Relaxed structures from a DFT study of α-Ga2O3 (R-3c) with Ta on 1.56% of the Ga sites (6.5×10²⁰ cm⁻³); periodic array of neutral dopants, at the undoped r2SCAN lattice

They can include metastable forms, forms that only their symmetry keeps from distorting, and reference structures, such as a clean host or a free molecule. Many lattices were held, and may come from another functional.

A doped cell at another concentration (15 Ga, 24 O and 1 Ta atoms, net moment 1.8 μB), relaxed in r2SCAN on the undoped crystal's lattice:
40
Lattice="0 -5.7568 -4.4812 -4.9855 -2.8784 4.4812 -4.9855 2.8784 -4.4812" pbc="T T T"
Ta -4.978 -2.882 -7.005
O -5.744 -4.233 -5.551
O -3.431 -2.843 -5.552
O -5.776 -1.553 -5.567
Ga -7.492 -4.3 -4.783
Ga -2.496 -4.329 -4.783
Ga -4.973 0.005 -4.785
Ga -4.983 -2.876 -4.1
O -1.835 -5.623 -3.423
O -8.939 -4.222 -3.411
O -6.709 -2.986 -3.35
O -4.227 -1.316 -3.351
O -4.183 1.246 -3.422
O -6.73 -5.627 -3.342
O -4.023 -4.31 -3.348
O -1.731 -3.007 -3.34
O -6.495 0.011 -3.344
Ga -4.984 -5.767 -2.539
Ga -7.495 -1.429 -2.543
Ga -2.483 -1.424 -2.541
Ga -7.435 -4.293 -1.947
Ga -2.53 -4.286 -1.949
Ga -4.998 -0.045 -1.94
O -3.265 -0.121 -1.152
O -5.737 -7.062 -1.115
O -3.464 -5.741 -1.149
O -5.724 -4.439 -1.115
O -8.231 -2.753 -1.145
O -3.26 -2.731 -1.115
O -5.973 -1.456 -1.115
O -0.982 -1.433 -1.115
O -8.238 -0.126 -1.116
Ga -4.984 -2.878 -0.278
Ga -4.998 -5.721 0.277
Ga -2.519 -1.461 0.278
Ga -7.439 -1.441 0.272
O -4.229 -4.169 1.117
O -6.489 -2.881 1.118
O -4.244 -1.57 1.116
Ga -4.987 -2.874 2.538

A doped cell (63 Ga, 96 O and 1 Ta atoms, net moment 1 μB), relaxed in r2SCAN on the undoped crystal's lattice:
160
Lattice="9.971 5.7568 4.4812 -9.971 5.7568 4.4812 0 -11.5135 4.4812" pbc="T T T"
O 0.752 -1.568 1.121
Ga -0.004 0.003 1.943
Ga 0.01 -2.874 2.527
Ga -2.49 1.452 2.53
Ga 2.489 1.437 2.551
O -0.966 -4.322 3.346
O -3.469 0.012 3.348
O -0.756 -7.326 3.361
O 1.732 -5.618 3.367
O -3.239 -2.991 3.363
O 1.741 -3.009 3.36
O -0.744 -1.305 3.355
O 4.231 -1.313 3.364
O 1.513 -0.001 3.363
O -0.755 1.316 3.356
O 4.23 1.31 3.36
O -3.253 3.022 3.356
O 1.736 3.011 3.362
O -5.986 4.28 3.377
O 4.005 4.316 3.359
Ga 0.006 -5.766 4.19
Ga -2.472 -1.411 4.162
Ga 2.494 -1.442 4.184
Ga -4.979 2.867 4.2
Ga -0.002 2.884 4.182
Ga 4.985 2.879 4.187
Ga -2.424 -4.31 4.718
Ga -5.003 0.029 4.747
Ga -0.008 -8.633 4.777
Ga 2.496 -4.314 4.78
Ga 0.017 0.008 4.773
Ga 4.986 -0.002 4.78
Ga -7.486 4.307 4.787
Ga -2.494 4.318 4.776
Ga 2.492 4.317 4.781
Ga 7.479 4.322 4.776
O 0.976 -10.071 5.602
O -1.741 -8.758 5.6
O 3.235 -8.764 5.609
O -4.236 -7.054 5.603
O 0.753 -7.066 5.601
O 3.475 -5.762 5.598
O -1.511 -5.749 5.595
O 5.744 -4.451 5.605
O -4.188 -4.434 5.56
O 0.757 -4.449 5.6
O 3.252 -2.75 5.6
O -1.735 -2.735 5.595
O -3.979 -1.364 5.597
O 0.985 -1.44 5.6
O 5.966 -1.439 5.605
O -6.726 -0.141 5.61
O -1.719 -0.113 5.598
O 3.251 -0.129 5.604
O -9.214 1.568 5.6
O -4.23 1.576 5.599
O 0.76 1.573 5.598
O 5.74 1.57 5.602
O -6.497 2.873 5.609
O -1.512 2.883 5.597
O 3.478 2.879 5.604
O 8.459 2.881 5.597
O -4.23 4.191 5.598
O 0.754 4.189 5.598
O 5.743 4.187 5.6
O -6.73 5.879 5.611
O -1.74 5.886 5.599
O 3.25 5.885 5.602
O 8.234 5.892 5.597
O -4 7.186 5.609
O 0.981 7.192 5.601
Ga -2.487 -7.188 6.421
Ga 2.484 -7.188 6.436
Ta -4.951 -2.91 6.444
Ga 0.01 -2.881 6.423
Ga 4.988 -2.881 6.424
Ga -7.478 1.442 6.425
Ga 2.494 1.441 6.417
Ga 7.478 1.442 6.4
Ga -2.494 1.455 6.422
Ga -4.993 5.744 6.437
Ga -0.001 5.754 6.424
Ga 4.989 5.755 6.415
Ga 0.001 -5.751 7.021
Ga 4.984 -5.754 7.03
Ga -7.538 -1.415 7.013
Ga -2.423 -1.386 7.019
Ga 2.488 -1.445 7.011
Ga 7.48 -1.44 7.013
Ga -4.988 2.874 7.024
Ga -0.004 2.878 7.012
Ga 4.99 2.879 7.013
Ga -2.49 7.192 7.031
Ga 2.489 7.194 7.016
Ga -5.008 -5.845 7.057
O -0.988 -7.186 7.839
O -3.26 -5.861 7.828
O 1.736 -5.886 7.841
O 6.722 -5.887 7.841
O -0.758 -4.182 7.839
O 4.228 -4.189 7.844
O 9.214 -4.187 7.841
O -8.455 -2.88 7.84
O 1.515 -2.884 7.841
O 6.495 -2.873 7.846
O -5.759 -1.586 7.846
O -0.725 -1.563 7.844
O 4.222 -1.582 7.839
O -3.254 0.135 7.842
O 1.74 0.125 7.844
O 6.726 0.136 7.838
O -5.964 1.428 7.843
O -0.984 1.439 7.84
O -3.251 2.75 7.841
O 1.732 2.739 7.83
O -0.757 4.446 7.839
O 4.232 4.443 7.847
O -3.476 5.755 7.845
O 1.51 5.755 7.841
O -0.756 7.063 7.843
O 4.227 7.066 7.841
O -3.252 8.764 7.838
O 1.731 8.759 7.842
O -0.983 10.073 7.842
O -5.751 -4.237 7.885
O -3.425 -2.829 7.865
O 4.017 1.434 7.853
Ga 4.985 -0.033 8.633
Ga 2.479 4.313 8.647
Ga -7.509 -4.333 8.687
Ga -2.475 -4.318 8.687
Ga 2.493 -4.319 8.667
Ga 7.476 -4.316 8.663
Ga -4.982 0.009 8.684
Ga 0 0.007 8.673
Ga -2.493 4.317 8.664
Ga -0.002 8.634 8.663
Ga 2.468 1.409 9.234
Ga 0.008 -2.88 9.26
Ga 4.983 -2.886 9.259
Ga -2.492 1.442 9.258
Ga -0.005 5.76 9.255
Ga -4.992 -2.89 9.37
O 3.189 3.001 10.05
O 5.966 -4.315 10.081
O -1.732 -3.01 10.086
O 3.248 -3.007 10.084
O -4.229 -1.308 10.083
O 0.755 -1.31 10.083
O -1.515 -0.002 10.08
O 3.495 0.005 10.098
O 0.748 1.303 10.082
O -1.741 3.008 10.082
O 0.964 4.32 10.086
O -1.74 5.627 10.079
Ga -2.484 -1.439 10.913
Ga 2.478 -1.447 10.907
Ga -0.01 2.871 10.905
Ga -0.005 -0.003 11.502
O 1.732 -0.139 12.323

A doped cell (63 Ga, 96 O and 1 Ta atoms, net moment 0.5 μB), relaxed in r2SCAN on the undoped crystal's lattice:
160
Lattice="9.971 5.7568 4.4812 -9.971 5.7568 4.4812 0 -11.5135 4.4812" pbc="T T T"
O 0.754 -1.566 1.118
O -1.737 0.133 1.121
Ga -0.001 0.004 1.942
Ga 0.01 -2.875 2.527
Ga -2.494 1.445 2.533
Ga 2.488 1.437 2.554
O -0.748 -7.326 3.357
O 1.719 -5.6 3.371
O -0.975 -4.314 3.355
O -3.247 -2.994 3.366
O 1.74 -3.004 3.359
O -0.741 -1.307 3.356
O -3.48 0.001 3.359
O 1.512 0.001 3.362
O -0.759 1.309 3.362
O 4.231 1.311 3.357
O -3.253 3.015 3.357
O 1.734 3.01 3.363
O -5.981 4.289 3.371
Ga -0.007 -5.759 4.196
Ga -2.466 -1.42 4.15
Ga 2.494 -1.438 4.182
Ga -4.98 2.874 4.196
Ga -0.004 2.881 4.183
Ga 4.986 2.878 4.187
Ga -2.441 -4.311 4.732
Ga -5.017 0.041 4.732
Ga -0.005 -8.632 4.777
Ga 2.491 -4.309 4.783
Ga 0.008 0.004 4.776
Ga 4.989 -0.003 4.779
Ga -7.484 4.312 4.783
Ga -2.493 4.311 4.777
Ga 2.488 4.316 4.779
Ga 7.479 4.322 4.779
O 0.98 -10.068 5.601
O -1.738 -8.763 5.599
O 3.235 -8.762 5.606
O -4.228 -7.06 5.599
O 0.754 -7.066 5.598
O -1.512 -5.75 5.598
O 3.475 -5.756 5.6
O -4.194 -4.429 5.579
O 0.753 -4.448 5.603
O -1.749 -2.73 5.609
O 3.253 -2.748 5.599
O -4.039 -1.418 5.579
O 0.98 -1.44 5.601
O 5.97 -1.44 5.603
O -6.732 -0.149 5.609
O -1.743 -0.132 5.599
O 3.252 -0.131 5.6
O 8.235 -0.131 5.602
O -9.214 1.568 5.601
O -4.235 1.566 5.598
O 0.755 1.569 5.602
O 5.741 1.57 5.602
O -6.496 2.876 5.603
O -1.514 2.876 5.599
O 3.475 2.878 5.602
O 8.459 2.882 5.6
O -4.229 4.186 5.598
O 0.753 4.186 5.603
O 5.741 4.187 5.602
O -6.723 5.887 5.6
O -1.742 5.883 5.601
O 3.246 5.885 5.6
O -4.001 7.183 5.606
O 0.979 7.192 5.599
O 5.967 7.197 5.602
Ga -2.481 -7.195 6.422
Ga 2.481 -7.183 6.437
Ga 0.01 -2.883 6.423
Ga 4.99 -2.88 6.423
Ga -2.499 1.448 6.422
Ga 2.494 1.437 6.406
Ga 7.479 1.441 6.406
Ga -7.479 1.451 6.423
Ga -4.991 5.74 6.437
Ga -0.003 5.754 6.423
Ga 4.983 5.756 6.406
Ta -4.986 -2.878 6.461
Ga -4.993 -5.847 7.034
Ga -0.001 -5.752 7.023
Ga 4.986 -5.752 7.036
Ga -7.553 -1.387 7.034
Ga -2.411 -1.401 7.034
Ga 2.49 -1.45 7.009
Ga 7.484 -1.441 7.014
Ga -4.989 2.875 7.023
Ga -0.004 2.874 7.014
Ga 4.986 2.878 7.009
Ga -2.489 7.193 7.036
Ga 2.485 7.203 7.009
O -0.987 -7.19 7.84
O 4.006 -7.198 7.838
O -8.226 -5.885 7.839
O -3.256 -5.87 7.83
O 1.734 -5.887 7.842
O 6.726 -5.885 7.844
O -0.761 -4.182 7.839
O 4.23 -4.188 7.843
O -8.441 -2.88 7.83
O 1.514 -2.884 7.84
O 6.499 -2.875 7.843
O 4.224 -1.583 7.837
O -3.259 0.115 7.83
O 1.737 0.123 7.836
O 6.727 0.135 7.841
O -5.969 1.431 7.839
O -0.985 1.432 7.838
O 4.017 1.431 7.847
O -3.251 2.741 7.84
O 1.739 2.742 7.841
O -5.74 4.445 7.842
O -0.754 4.445 7.843
O 4.216 4.441 7.847
O -3.474 5.753 7.844
O 1.503 5.768 7.837
O -0.757 7.066 7.844
O 4.223 7.069 7.836
O -3.251 8.765 7.838
O 1.731 8.766 7.84
O -5.725 -4.219 7.86
O -3.455 -2.849 7.86
O -5.777 -1.568 7.86
O -0.724 -1.568 7.852
Ga 4.989 -0.033 8.631
Ga 2.463 4.331 8.631
Ga -7.499 -4.326 8.691
Ga -2.475 -4.331 8.691
Ga 2.493 -4.319 8.664
Ga 7.482 -4.315 8.664
Ga -4.983 0.022 8.691
Ga 0.002 0.007 8.677
Ga -2.493 4.313 8.664
Ga -0.002 8.636 8.664
Ga 2.472 1.392 9.213
Ga 0.008 -2.881 9.264
Ga 4.985 -2.888 9.257
Ga -2.487 1.442 9.259
Ga -0.008 5.762 9.257
Ga -4.986 -2.878 9.407
O -1.737 -3.009 10.081
O 3.249 -3.007 10.082
O -4.22 -1.3 10.087
O 0.757 -1.307 10.084
O -1.511 0.001 10.079
O 3.496 0.001 10.09
O -4.224 1.307 10.083
O 0.762 1.306 10.079
O -1.734 3.008 10.08
O 3.247 2.968 10.06
O 0.986 4.313 10.08
Ga -2.475 -1.436 10.919
Ga 2.483 -1.446 10.904
Ga -0.005 2.868 10.903
Ga 0.005 -0.001 11.504
O -0.98 -1.437 12.323
O -0.748 1.571 12.321
